DFT results

- Pd16Se7 (space group I-43m, #217): r2SCAN, at 300 K with vibrations volume at 300 K with vibrations by r2SCAN 17.43 Å³ per atom
- NiZr(BO3)2 (space group R-3, #148): r2SCAN, at 300 K with vibrations volume at 300 K with vibrations by r2SCAN 9.81 Å³ per atom
- LiTb4Ga6Al6 (space group Im-3m): r2SCAN, at 300 K with vibrations volume at 300 K with vibrations by r2SCAN 19.15 Å³ per atom
- Hf8Ti3Ta5Al12 (space group P6mm, #183): r2SCAN, at 300 K with vibrations volume at 300 K with vibrations by r2SCAN 17.78 Å³ per atom
- MgNiO3 (space group R-3): r2SCAN, at 300 K with vibrations volume at 300 K with vibrations by r2SCAN 9.40 Å³ per atom
- Ca2MgIrO6 (space group P21/c, #14): r2SCAN, at 300 K with vibrations volume at 300 K with vibrations by r2SCAN 11.62 Å³ per atom
- spinel MgRh2O4: r2SCAN, at 300 K with vibrations volume at 300 K with vibrations by r2SCAN 11.25 Å³ per atom [experimental value: volume 11.08 Å³/atom (diffraction)]
- In4SbAs3 (space group P-43m): r2SCAN+rVV10, at 300 K with vibrations volume at 300 K with vibrations by r2SCAN 29.88 Å³ per atom
- Ru9Pd7As48 (space group R-3, #148): r2SCAN, at 300 K with vibrations volume at 300 K with vibrations by r2SCAN 19.63 Å³ per atom
- trilithium phosphide (space group Fm-3m, #225): r2SCAN+rVV10, at 300 K with vibrations volume at 300 K with vibrations by r2SCAN 13.51 Å³ per atom [experimental value: Li3P (P63/mmc): volume 14.63 Å³/atom (167 K, diffraction)]
- orthorhombic lanthanum orthotantalate: r2SCAN, at 300 K with vibrations volume at 300 K with vibrations by r2SCAN 13.79 Å³ per atom [experimental value: volume 13.72 Å³/atom (diffraction)]
- YIn2 (space group I41/amd, #141): r2SCAN, at 300 K with vibrations volume at 300 K with vibrations by r2SCAN 25.82 Å³ per atom